DFT results

K4Pt2Te3Se in Cm, +1.6% biaxial strain in the (100) plane by GGA-PBEsol → V/N 31 Å³/atom
monoclinic Li2CuPS4 in Pc, No. 7 by PET-MAD-S 1.6 (machine-learned potential) → V/N 19 Å³/atom
tetragonal Ti3Mo2Al in P4/mmm, No. 123 by HSE → V/N 16 Å³/atom
hexagonal ZrAgIn in P-62m, No. 189 by r²SCAN → V/N 20 Å³/atom
monoclinic K3TaSeTe3 in Cm, No. 8, Cm ordering, 50% unlike pairs by r²SCAN → V/N 38 Å³/atom
trigonal Nb3TiGe2Sn2 in P3m1, No. 156 by GGA-PBEsol → V/N 19 Å³/atom
tetragonal Lu3Ru2Al in P4/mmm, No. 123 by r²SCAN → V/N 19 Å³/atom
tetragonal W2RuPt in P4/mmm, No. 123 by r²SCAN → V/N 15 Å³/atom
tetragonal KNi2Te2 in I4/mmm, No. 139 by LDA → V/N 22 Å³/atom
tetragonal ZrCoGe2 in P4/nmm, No. 129 by vdW-DF2 → V/N 18 Å³/atom
D019 V3Sn by SG4 → V/N 15 Å³/atom [observed: volume = 15.99 Å³/atom (diffraction)]
Ca2Al2Te5 in P-3m1, +1.6% biaxial strain in the (0001) plane by rev-vdW-DF2 → V/N 34 Å³/atom
CuPN2 in I-42d, -0.8% uniaxial strain along [001] by r²SCAN → V/N 10 Å³/atom
La6GePb2 in Amm2 by r²SCAN → V/N 33 Å³/atom
tetragonal Hg5Al2 in I4/mmm, No. 139, P = 2.5 GPa by PBEsol+SOC → V/N 20 Å³/atom
BaLaNO in R3m, -1.6% biaxial strain in the (0001) plane by r²SCAN → V/N 19 Å³/atom
orthorhombic MoNiAg2Al6 in Amm2, No. 38, P = 6 GPa by r²SCAN → V/N 14 Å³/atom
tetragonal TiFePd2 in I4/mmm, No. 139 by HSEsol → V/N 14 Å³/atom
Sr4SiGeO8 in Cmmm by MACE-MPA-0 (machine-learned potential) → V/N 13 Å³/atom
Hf4MoWPb2 in P4/mmm, +3% biaxial strain in the (100) plane by MACE-MPA-0 (machine-learned potential) → V/N 21 Å³/atom
Mg2Ge3ZnO6 in Pm by r²SCAN+rVV10 → V/N 13 Å³/atom
tetragonal SrMnSn in P4/nmm, No. 129, P = 1.5 GPa by GAM → V/N 28 Å³/atom [observed: SrMnSn (P4/nmm) at ambient pressure: volume = 28.01 Å³/atom (diffraction)]
Mo4AlGeC2 in P-6m2 by r²SCAN → V/N 13 Å³/atom
tetragonal SrAg6Si2 in P4/mmm, No. 123 by GGA-PBEsol → V/N 18 Å³/atom
monoclinic Pd4PtNi5 in C2/m, No. 12 by SevenNet-0 (machine-learned potential) → V/N 13 Å³/atom
tetragonal Ta2Ni3 in P4/nmm, No. 129, under biaxial strain of +0.5% in the (001) plane by r²SCAN → V/N 14 Å³/atom
trigonal ordered MgS0.25Te0.75 in P3m1, No. 156 by vdW-DF-cx → V/N 31 Å³/atom
tetragonal TiMnIrRu in P4/nmm, No. 129 by PET-OMat-S (machine-learned potential) → V/N 14 Å³/atom
TiMoGe2Si2 in F222 by PET-OMat-S (machine-learned potential) → V/N 15 Å³/atom
enargite-type Cu3PSe4 by PBE0 → V/N 21 Å³/atom [observed: volume = 20.39 Å³/atom (diffraction)]
MnAs2Se2 in P-3m1 by vdW-DF-cx → V/N 21 Å³/atom
tetragonal HfTi2Cu in P4/mmm, No. 123 by GGA-PBEsol → V/N 16 Å³/atom